CdHgTe3Zn in P3m1, gallium incorporated on the cadmium sublattice (site 2 of 2), substitution level 1/8
functional: DFT-r2SCAN
remark: doubtful: the moment doesn't fit the electron count, so bands are partly filled on this k-mesh
calculated largest spacing between adjacent energy levels near the Fermi level: 0.271 eV
calculated HOMO-LUMO gap: 0.000 eV

sodium hexafluorostannate in P-31m
functional: M05-2X
calculated largest spacing between adjacent energy levels near the Fermi level: 11.97 eV
calculated HOMO-LUMO gap: 11.97 eV

zinc tungstate in P2/c
functional: DFT-HSE06
calculated largest spacing between adjacent energy levels near the Fermi level: 4.385 eV
calculated HOMO-LUMO gap: 4.385 eV

AlHfNbO6 in P42nm
functional: r²SCAN+D3(BJ)-ATM
calculated largest spacing between adjacent energy levels near the Fermi level: 2.990 eV
calculated HOMO-LUMO gap: 2.990 eV

wurtzite indium arsenide in P6_3mc, sodium incorporated on the indium sublattice, substitution level 1/18
functional: DFT-HSE06
remark: doubtful: the moment doesn't fit the electron count, so bands are partly filled on this k-mesh
calculated largest spacing between adjacent energy levels near the Fermi level: 0.235 eV
calculated HOMO-LUMO gap: 0.000 eV
total spin moment per cell: 0.763 μB
maximum site-projected spin moment: 0.113 μB
lab value: InAs (wurtzite, P63mc): band gap = 0.44 eV (nanostructure, 300 K, polarized photocurrent spectroscopy)

KMnF3 in Pnma, O substituting for F (3-fold site), 8.33% O
functional: DFT-HSE06
remark: not the ground state; doubtful: this method may have relaxed the cell to another structure than the given one
calculated largest spacing between adjacent energy levels near the Fermi level: 2.059 eV
calculated HOMO-LUMO gap: 2.059 eV

Ag2CdGeS4 in Pna2_1, zinc incorporated on the cadmium sublattice, substitution level 1/4
functional: revPBE0
calculated largest spacing between adjacent energy levels near the Fermi level: 2.840 eV
calculated HOMO-LUMO gap: 2.840 eV
lab value: undoped Ag2CdGeS4 (Pna21): band gap = 2.32 eV (UV/vis/NIR diffuse reflectance)

In3Ga2AlN6 in P2, neutral N vacancy (next to 1 Al, 1 Ga and 2 In), 24-atom cell
functional: optPBE-vdW
calculated largest spacing between adjacent energy levels near the Fermi level: 1.414 eV
calculated HOMO-LUMO gap: 0.000 eV

ClH2HgN in Pmma, neutral vacant nitrogen site, 40-atom host supercell
functional: HISS
calculated largest spacing between adjacent energy levels near the Fermi level: 1.635 eV
calculated HOMO-LUMO gap: 1.166 eV
total spin moment per cell: 1 μB
maximum site-projected spin moment: 0.114 μB

GeI4Pb in C2/m
functional: DFT-HSE06
calculated largest spacing between adjacent energy levels near the Fermi level: 2.738 eV
calculated HOMO-LUMO gap: 2.738 eV

ThSe2Cl2 in C2/m, S substituting for Cl, 1 in 12
functional: r²SCAN+D4
calculated largest spacing between adjacent energy levels near the Fermi level: 1.101 eV
calculated HOMO-LUMO gap: 0.120 eV

KTlTe5 in Cm
functional: DFT-r2SCAN
calculated largest spacing between adjacent energy levels near the Fermi level: 0.231 eV
calculated HOMO-LUMO gap: 0.231 eV

BaLa2O5Zn in I4/mcm, gold incorporated on the zinc sublattice, substitution level 1/4
functional: DFT-r2SCAN
calculated largest spacing between adjacent energy levels near the Fermi level: 2.649 eV
calculated HOMO-LUMO gap: 0.542 eV
lab value: BaLa2O5Zn (I4/mcm): optical gap = 4.7 eV (roughly, from a Tauc plot for an indirect gap, at an unstated temperature, by diffuse reflectance, on a powder)

PbSe2Sr in R-3m
functional: SCAN0
calculated largest spacing between adjacent energy levels near the Fermi level: 2.974 eV
calculated HOMO-LUMO gap: 2.974 eV

LiBr in F-43m
functional: B1WC
calculated largest spacing between adjacent energy levels near the Fermi level: 6.122 eV
calculated HOMO-LUMO gap: 6.122 eV
lab value: LiBr (NaCl structure, Fm-3m): band gap = 7.6 eV

BaCrO4 in I41/a, Mo substituting for Cr, 1 in 10
functional: DSH
calculated largest spacing between adjacent energy levels near the Fermi level: 6.142 eV
calculated HOMO-LUMO gap: 6.142 eV
lab value: undoped BaCrO4 (Pnma): band gap = 2.63 eV